DFT results

Experiment gives undoped MgSiAs2 (I-42d) a band gap of 1.83 eV. DFT-HSE06 gives a Cr-for-Si substitution (Cr_Si) in chalcopyrite MgSiAs2 (substitution level 1/16) a calculated widest gap near the Fermi level of 1.185 eV, a calculated gap between filled and empty levels of 1.185 eV, a net spin moment of the cell of 2 μB and a largest spin moment on one atom of 2.953 μB.

Measurements on undoped ZnGeAs2 (I-42d) find a band gap of 1.16 eV (thermal gap, extrapolated to 0 K, conductivity). DFT-r2SCAN gives W substituting for Ge in chalcopyrite ZnGeAs2 (I-42d) (1 in 10) a calculated widest gap near the Fermi level of 0.531 eV and a calculated gap between filled and empty levels of 0.531 eV.

DFT-PBEsol predicts that BaBe2ZnB2O6F2 (P-3) has a calculated widest gap near the Fermi level of 5.198 eV and a calculated gap between filled and empty levels of 5.198 eV.

CAM-B3LYP predicts that a neutral Se-on-Te antisite (site 6 of 8) in Bi4Sb2SeTe8 (P3m1) (45-atom cell) has a calculated widest gap near the Fermi level of 2.693 eV and a calculated gap between filled and empty levels of 2.693 eV.

Experimentally, undoped MgO (phase not stated) has a band gap of 7.8 eV (bulk value, approximate). r2SCAN+rVV10 gives S substituting for O (site 1 of 3) in MgO (Ibam) (1 in 24) a calculated widest gap near the Fermi level of 3.375 eV and a calculated gap between filled and empty levels of 3.375 eV.

DFT-HSE06 gives a Co-for-Zn substitution (Co_Zn) in ilmenite-type ZnGeO3 (substitution level 1/8) a calculated widest gap near the Fermi level of 3.583 eV, a calculated gap between filled and empty levels of 3.583 eV, a net spin moment of the cell of 3 μB and a largest spin moment on one atom of 2.674 μB.

GW (G0W0@r2SCAN) gives a P-for-As substitution (P_As) (site 1 of 2) in tetragonal Al4As3Sb (I-42m, No. 121) (substitution level 1/15) a calculated widest gap near the Fermi level of 1.764 eV and a calculated gap between filled and empty levels of 1.764 eV.

optPBE-vdW predicts that a neutral S vacancy defect (Vac_S) (site 8 of 9) in a sheet of Mo3W2S9Se (30 atoms per supercell) has a calculated widest gap near the Fermi level of 0.935 eV and a calculated gap between filled and empty levels of 0.935 eV.

Measurements on ZnGa2Se4 (phase not stated) find a band gap of 2.2 eV (298 K, approximate value). DD-PBE0 gives ZnGa2Se4 (P-42m) a calculated widest gap near the Fermi level of 2.118 eV and a calculated gap between filled and empty levels of 2.118 eV.

AM05 predicts that a Sc-for-Ti substitution (Sc_Ti) in orthorhombic TiK2As2 (Ibam, No. 72) (substitution level 1/6) has a calculated widest gap near the Fermi level of 0.393 eV and a calculated gap between filled and empty levels of 0.000 eV.

HISS gives a neutral Cu vacancy in a sheet of CuF3 (32-atom cell) a calculated widest gap near the Fermi level of 3.011 eV, a calculated gap between filled and empty levels of 3.011 eV, a net spin moment of the cell of 11 μB and a largest spin moment on one atom of 1.336 μB.

GW (G0W0@PBE) predicts that an In-for-Bi substitution (In_Bi) in tetragonal zircon VBiO4 (I4_1/amd, No. 141) (substitution level 1/8) has a calculated widest gap near the Fermi level of 4.058 eV and a calculated gap between filled and empty levels of 4.058 eV.

r2SCAN+D3(BJ)-ATM predicts that a Pd-for-Al substitution (Pd_Al) in AlYO3 perovskite (12.5% Pd doping) has a calculated widest gap near the Fermi level of 2.977 eV and a calculated gap between filled and empty levels of 0.891 eV.

DFT (LDA) gives a neutral In-on-Tl antisite (In_Tl) in monoclinic In2TlRbI4 (P2/m, No. 10) (32 atoms per supercell) a calculated widest gap near the Fermi level of 1.857 eV and a calculated gap between filled and empty levels of 1.857 eV.

DFT-HSE06 predicts that an Al-for-Zn substitution (Al_Zn) in trigonal ZnCd2SSe2 (P3m1, No. 156) (substitution level 1/4) has a calculated widest gap near the Fermi level of 1.511 eV and a calculated gap between filled and empty levels of 0.000 eV.

N12-SX predicts that a neutral Ta-on-Nb antisite (Ta_Nb) in monoclinic NbTaO5 (C2, No. 5) (28 atoms per supercell) has a calculated widest gap near the Fermi level of 4.585 eV and a calculated gap between filled and empty levels of 4.585 eV.